Calculated properties

Formula, Symmetry, Case, Functional, Remark, Computed band gap [eV], lab value
Pb6STe5, #12, -, r2SCAN50, -, 2.65, -
Pb6S5Te, #12, -, M05-2X, -, 2.99, -
AlHfSe, #129, keeping the HfGaSe lattice, HSE, -, 0.00, -
Ba2O6WZn, #139, keeping the Sr2ZnWO6 lattice, r²SCAN, -, 3.20, -
In2Ga3P2As3, Imm2, -2% biaxial strain in the (001) plane, SCAN, -, 0.59, -
Ga2HgSe2, #12, -, HSE, -, 1.76, -
TiMnTe4, P-3m1, at 1 GPa, rVV10, -, 0.00, -
half-Heusler BiHfRh, -, -, HSE, -, 0.78, -
K2CdBr2Cl2, C2/m, "-2.25% biaxial strain in the (001) plane, other dimensions held", DD-r2SCANH, -, 6.42, -
MgCd2ZnSO3, Pm, -, HSE, -, 1.71, -
AgAu4In, #12, -1.6% axial strain in the [001] direction, HSE, -, 0.00, -
OSb2Yb4, #139, keeping the Eu4Sb2O lattice, PBEsol+SOC, 4f levels left out, 0.50, -
N3PZn2, #36, -, rev-vdW-DF2, -, 2.66, "band gap 4.2 eV (powder, N K-edge X-ray emission and absorption spectroscopy)"
Pb4SSe2Te, #123, -0.5% biaxial strain parallel to (001), HSE, -, 0.52, -
GeLuTi, #129, -, HSE, -, 0.00, -
Cs2La2SSe3, P3m1, "+1.5% biaxial strain in the (0001) plane, other dimensions held", HSE12, -, 3.36, -
As4Hf3Rh4Ti, #215, -, HSE, -, 1.38, -
MgVO2, C2/m, -1% uniaxial strain along [100], PBEsol+U, -, 1.71, -
LaO6Pb2Ta, #148, -, HSE, -, 3.94, -
Cu4Ru, #139, -, HSE, -, 0.00, -
Sc2PtGa3, P3m1, -, OFR2, -, 0.00, -
Br3CsSn, #167, -, HSE, -, 1.22, -
K2Li2SnTe4, #42, -, HSE, -, 1.76, -
CuHf, #51, -, HSE, -, 0.00, -
Ca2InLaN, #123, -, HISS, -, 0.00, -
skippenite (Bi2Se2Te), R-3m, +3.6% shear strain between [1-100] and [11-20], r2SCAN+rVV10, -, 0.89, "unstrained Bi2Se2Te (alloy, R-3m): band gap 0.25 eV (ARPES at 10-80 K)"
B7NP6, #119, -3.6% axial strain in the [001] direction, MGGAC, -, 0.92, -
AsAuK2, #63, -, N12-SX, -, 1.48, -
MoV, #65, -, PBEsol+DMFT, -, 0.00, -
Ba2BiSbO6, R-3, -, MGGAC, -, 2.61, -
AlGa2Ir3, #123, -0.75% biaxial strain parallel to (001), r²SCAN, -, 0.00, -
Br2O2Pb2Zn, #12, keeping the Pb2ZnO2I2 lattice, M06-SX, -, 3.65, -